Simulation summary

2H-silver cobaltite
functional: MACE-MPA-0 (machine-learned potential)
cell volume per atom: 11.5 A^3/atom

hexagonal CaPt2Al9 (space group P6/mmm), under biaxial strain of -2% in the (0001) plane
functional: GGA-PBE
cell volume per atom: 18.8 A^3/atom

Ag3Cu3Sn2 (space group Pmm2)
functional: GGA-PBEsol
cell volume per atom: 16.1 A^3/atom

WP (space group P-6m2)
functional: PET-MAD-S 1.6 (machine-learned potential)
cell volume per atom: 14.5 A^3/atom
measured: WP (Pnma): volume = 14.39 Å³/atom (diffraction)

tetragonal Zn2STe (space group P-4m2), under biaxial strain of -1.5% in the (110) plane
functional: PET-OMAD-S (machine-learned potential)
cell volume per atom: 23.1 A^3/atom

monoclinic Ga5AlN6 (space group Cm)
functional: RPBE
cell volume per atom: 11.9 A^3/atom

monoclinic HfVO4 (space group Pc), at a pressure of 4 GPa
functional: GGA-PBEsol
cell volume per atom: 10.2 A^3/atom

orthorhombic LiFeCl4 (space group Cmmm)
functional: GGA-PBE
remark: not the ground state
cell volume per atom: 22.9 A^3/atom

Ba4Ti3O10 (space group Cmce)
functional: PET-OMat-S (machine-learned potential)
cell volume per atom: 14.4 A^3/atom

InGa3N3As (space group Amm2)
functional: GGA-PBE
cell volume per atom: 15.4 A^3/atom

trigonal InGaAlN3 (space group P3m1)
functional: GGA-PBEsol
cell volume per atom: 12.4 A^3/atom

L12 MnZn3 (space group Pm-3m)
functional: TPSS
remark: not the ground state
cell volume per atom: 13.2 A^3/atom
measured: volume = 14.38 Å³/atom (diffraction)